Computed values

crystal; symmetry; system; functional; remark; result; experiment
rhombohedral MgS2; R-3m; -; r²SCAN; -; V/N 20.4 Å3/atom; -
orthorhombic La5PAs4; Immm; -; HSE; doubtful: the gap is so narrow that the bands may be crossed or inverted; calculated lowest direct band-gap energy E_dir 0.463 eV; -
tetragonal Fe2Co9Cu; P4/mmm; -; PET-OMat-S (machine-learned potential); -; K0 184 GPa; -
Fe2Pt4SeS3; Cm; -; r²SCAN; -; calculated energy gap 0.00 eV; -
monoclinic FrK2AgAu2Bi2; C2/m; -; GGA-PBEsol; -; V/N 32.3 Å3/atom; -
tetragonal BaLa2Nb2O9; I4/mmm; -; GGA-PBEsol; -; formation energy -3.19 eV atom⁻¹; -
monoclinic VPd6Au2; C2/m; +4.5% [001]/[010] shear strain; r²SCAN; -; "mean distance to the closest neighbouring atom 2.733 Å; shortest bond length from V to its first coordination sphere 2.716 Å; maximum first-shell V–neighbour separation r_max 2.843 Å"; -
hexagonal LiO; P63/mmc; -1.5% [1-100] uniaxial strain; HSE; -; "lattice parameter a 3.089 Å; lattice parameter c 7.616 Å; crystal density 2.396 g/cm3; mean distance to the closest neighbouring atom 1.762 Å; shortest bond length from Li to its first coordination sphere 1.937 Å; maximum first-shell Li–neighbour separation r_max 2.146 Å"; unstrained LiO (P63/mmc): a = 3.142, c = 7.65 Å (experimental geometry quoted from Föppl), density 2.3 g/cm³
monoclinic MnFe6; C2/m; -; r²SCAN; not the ground state; magnetic moment 2.54 Bohr magnetons per atom; -
orthorhombic SrMgSn2Se4; Cmmm; biaxially strained by +3% in the (100) plane; PET-OMAD-S (machine-learned potential); -; "strain energy 13.39 meV/atom; average in-plane stress (σxx + σyy)/2 (tensile > 0) 2.635 GPa"; -
tetragonal UNi2P2; I4/mmm; -; HSE; -; calculated energy gap 0.00 eV; -
tetragonal Ca2Au5Al2; P4/mmm; -; GGA-PBEsol; -; V/N 20.0 Å3/atom; -
trigonal Cu2Ga2Sn; P-3m1; -; PET-OMat-S (machine-learned potential); -; K0 67 GPa; -
FeCo3Zn4; P4/mmm; -; r²SCAN; -; V/N 12.3 Å3/atom; -
tetragonal CuCoAl2; P4/mmm; -; RPA@PBEsol; doubtful: it includes the strain energy of another functional's geometry; formation energy -0.33 eV atom⁻¹; -
Fe4Co3Ni; I4/mmm; -; N12; -; magnetic moment 2.00 Bohr magnetons per atom; -
In3GaAl4SbAs7; Pm; +2.4% biaxial strain in the (100) plane; PET-OMat-S (machine-learned potential); -; V/N 27.3 Å3/atom; -
trigonal Ta3CoNi2Si3; P3m1; -; GGA-PBEsol; -; V/N 14.9 Å3/atom; -
ZrB; Pnma; -; PET-MAD-S 1.6 (machine-learned potential); -; "modulus of rigidity (Hill average) 127.9 GPa; isotropic Young's modulus in the Voigt–Reuss–Hill (VRH) scheme 296.3 GPa; ν (Hill average) 0.158; longitudinal acoustic velocity (polycrystalline average) 7.111 km s⁻¹; polycrystalline transverse sound velocity 4.530 km s⁻¹; θD from elastic constants 621.2 K"; -
tetragonal Mo5Pd; P4/mmm; -; r²SCAN; -; "crystal density 10.36 g/cm3; mean distance to the closest neighbouring atom 2.706 Å; lattice parameter a 3.189 Å; lattice parameter c 9.243 Å; average distance from the Mo site to its 14 nearest neighbors 2.910 Å"; -
orthorhombic Cu2SnTe3; Imm2; -; HISS; doubtful; calculated lowest direct band-gap energy E_dir 0.616 eV; -
orthorhombic CoGeF4; Pmn21; -; GGA-PBEsol; -; max. atomic spin moment ms 2.464 μB; -
CaCo2Ga2; I4/mmm; -; GGA-PBEsol; -; "c33 126.6 GPa; c44 36.26 GPa; ν (Hill average) 0.323; longitudinal acoustic velocity (polycrystalline average) 4.796 km s⁻¹; polycrystalline transverse sound velocity 2.454 km s⁻¹; θD from elastic constants 324.3 K"; -
cubic Fe; Fm-3m; +1.2% [001]/[110] shear strain; r2SCAN-L; -; calculated energy gap 0.00 eV; unstrained Fe (Im-3m): band gap 0 eV (a metal, no gap)